Within PBEsol+D3(BJ), zinc-blende GaAs in F-43m is found to have a V/N of 22.4 Å³ per atom. When it is measured, the volume is 22.59 Å³/atom (diffraction).